Simulation summary

Ca$_{2}$MgNi$_{3}$N$_{3}$ in P4$_{2}$/mmc, No. 131 by DFT (r2SCAN) -> volume 14 Å³ per atom
AgZn$_{2}$InTe$_{4}$ in I$\bar{4}$, No. 82 by r2SCAN+rVV10 -> volume 31 Å³ per atom
Na$_{4}$P$_{2}$S$_{6}$ in C2/m, No. 12 by r2SCAN+rVV10 -> volume 22 Å³ per atom
OsSe$_{2}$ in Pnnm, No. 58 by r2SCAN+rVV10 -> volume 18 Å³ per atom [lab value: OsSe2 (Pa-3): volume 17.52 Å³/atom (diffraction)]
In$_{2}$SnP$_{2}$ in R3m, No. 160 by DFT (r2SCAN) -> volume 28 Å³ per atom
Li$_{7}$Sn$_{2}$ in Cmmm, No. 65 by DFT (r2SCAN) -> volume 18 Å³ per atom [lab value: volume 17.84 Å³/atom (diffraction)]
Sr$_{2}$Zn$_{2}$I in R$\bar{3}$m, No. 166 by r2SCAN+rVV10 -> volume 31 Å³ per atom
Ba$_{2}$OI$_{2}$ in Ibam, No. 72 by r2SCAN+rVV10 -> volume 35 Å³ per atom
MgAl2S4 in Fd-3m by DFT (r2SCAN) -> volume 19 Å³ per atom [lab value: MgAl2S4 (Pnma): volume 19.10 Å³/atom (diffraction)]
KCaP in P6$_{3}$/mmc, No. 194 by DFT (r2SCAN) -> volume 25 Å³ per atom
Mg3Ag12Cd3Al2 in R32 by DFT-PBEsol -> volume 18 Å³ per atom
B2 YbAg by r2SCAN+rVV10 -> volume 23 Å³ per atom [lab value: volume 24.89 Å³/atom (diffraction)]